First-principles data

Within PET-OMat-S+D3(BJ) (machine-learned potential), BaAg2SnS2Se2 in C2 (+2% biaxial strain in the (001) plane) is found to have an E(ε) − E(0) of 3.022 meV per atom and an average in-plane normal stress (+ tensile, − compressive) of 0.912 GPa. Sc2PSe in P4/mmm was studied in HSE06, where its average volume per atom equals 19 A^3/atom. ordered MoIn0.5Ga0.5O3 in Pm was studied in PBEsol, where its formation energy per atom equals -1.5 eV per atom. ordered In0.8Ga0.2As0.2Sb0.8 in Imm2 was studied in PBEsol, where its formation energy per atom equals -0.1 eV per atom. Within PBEsol, perovskite KMgF3 in Pm-3m is found to have an average volume per atom of 13 A^3/atom. In the lab, it shows a volume of 12.67 Å³/atom (diffraction). ordered Ga0.75Al0.25Sb in P-43m was studied in WC, where its computed smallest direct gap equals 0.175 eV. Within SG4, Cs2SeF2Cl4 in I4/mmm is found to have a directionally averaged hole effective mass (harmonic mean) of 1.977 m₀. AgRh2Ru in P4/mmm was studied in HSE06 (remark: doubtful: it includes the strain energy of another functional's geometry), where its formation energy per atom equals 0.2 eV per atom. Within MACE-MPA-0 (machine-learned potential), hexagonal tungsten silicide (-0.5% [1-100] uniaxial strain) is found to have an average volume per atom of 13 A^3/atom. When unstrained WSi2 (I4/mmm) is measured, the volume is 13.48 Å³/atom (diffraction). AgYPbS2Se in Cmcm was studied in r2SCAN, where its average volume per atom equals 24 A^3/atom. InBr2I in P-1 (at 2 GPa) was studied in r2SCAN+D3(BJ), where its lowest zone-center optical phonon frequency (negative if imaginary) equals 41.55 cm^-1. HgZnGe2Bi4 in I-4 was studied in HSE12s, where its average volume per atom equals 33 A^3/atom. SnHgCuAgTe4 in I-4 (at 6 GPa) was studied in PET-OMAD-S (machine-learned potential), where its average volume per atom equals 28 A^3/atom. AlCuPdIr in F-43m (+1% [110] uniaxial strain) was studied in PBEsol, where its average volume per atom equals 13 A^3/atom. Within PBEsol, CuGeP2 in I-42d (+2% biaxial strain in the (001) plane) is found to have an average volume per atom of 19 A^3/atom. Ga6N5As in P31m was studied in PBEsol, where its speed of sound (shear waves, polycrystal) equals 3.775 km/s and its Debye temperature (elastic) equals 533.9 K. Pd2YSi2 in I4/mmm was studied in PET-OMAD-S (machine-learned potential), where its c44 equals 71.63 GPa, its Voigt-Reuss-Hill Poisson ratio ν_VRH equals 0.326, its longitudinal sound speed in the polycrystalline material equals 5.340 km/s, its speed of sound (shear waves, polycrystal) equals 2.711 km/s and its Debye temperature (elastic) equals 354.4 K. Rh2BaGeP in I4mm was studied in PBEsol, where its c33 equals 95.14 GPa, its c44 equals 39.41 GPa, its directionally averaged bare plasma frequency equals 3.629 eV, its bare in-plane plasma frequency ω_p,ab equals 3.898 eV, its c-axis Drude plasma frequency equals 3.022 eV and its (ρλ)_avg over directions equals 18.90 10⁻¹⁶ Ω m². Ga2InBAs4 in R3m was studied in r2SCAN, where its lattice constant a equals 3.940 Å, its c equals 39.08 Å, its mass per unit volume equals 5.355 g cm⁻³ and its mean nearest-neighbour distance equals 2.341 Å. Within PBEsol+SOC, NiLa2C2 in I4/mmm is found to have a density of states N(E) averaged over approximately E_F ± 0.2 eV of 1.057 states/eV per atom. MoV2S5Te in P3m1 (lattice parameters set to W2MoS5Te values) was studied in HISS, where its computed E_g equals 0.0 eV. Within LDA, Zn3PI3 in Pm is found to have an average volume per atom of 28 A^3/atom. Within PBEsol, BiIrPb2O6 in R-3 is found to have a lowest zone-center optical phonon frequency (negative if imaginary) of 82.16 cm^-1. ordered InGaS2.5Se0.5 in C2 (-1.5% [100] uniaxial strain) was studied in r2SCAN, where its E(ε) − E(0) equals 1.273 meV per atom and its applied uniaxial stress (σ > 0 for tension) equals -1.334 GPa.